Simulation summary

Q: What does HSE06 give for an Al_B center in lithium tetracyanoborate (space group P-43m) (1-in-4 replacement)?
A: The calculated largest gap near EF is 7.734 eV and the calculated energy gap between occupied and unoccupied states is 7.734 eV.

Task: estimate the r2SCAN+D3(BJ) result for Sr2CaNAs (space group Imma).
Answer: calculated largest gap near EF 0.731 eV and calculated energy gap between occupied and unoccupied states 0.731 eV

Task: estimate the HSEsol result for Sb substituting for As (site 1 of 6) in InGaAl4As6 (space group P3m1) (1 in 24).
Answer: calculated largest gap near EF 1.261 eV and calculated energy gap between occupied and unoccupied states 1.261 eV

Q: What does OFR2 give for BaLa2S4 (space group I-42d)?
A: The calculated largest gap near EF is 2.239 eV and the calculated energy gap between occupied and unoccupied states is 2.239 eV.

Q: What does Hartree-Fock give for an As_Sb center (site 2 of 8) in InGa4Al3Sb8 (space group Cm) (1-in-24 replacement)?
A: The calculated largest gap near EF is 5.996 eV and the calculated energy gap between occupied and unoccupied states is 5.996 eV.

As measured, undoped AgAlO2 (Pna21) has a band gap of 2.95 eV (powder).
Task: estimate the HSE06 result for a Ga_Ag center in silver aluminate (space group Pna21) (dopant: Ga, 12.5%).
Answer: calculated largest gap near EF 1.827 eV and calculated energy gap between occupied and unoccupied states 1.827 eV

Task: estimate the HSE06 result for a Se_Hg center in stannite Cu2HgSnTe4 (1-in-4 replacement).
Answer: calculated largest gap near EF 0.617 eV and calculated energy gap between occupied and unoccupied states 0.617 eV

Task: estimate the GGA-PBEsol result for Al substituting for Cd in Na2CdSTe (space group P3m1) (1 in 9).
Answer: calculated largest gap near EF 1.316 eV and calculated energy gap between occupied and unoccupied states 0.000 eV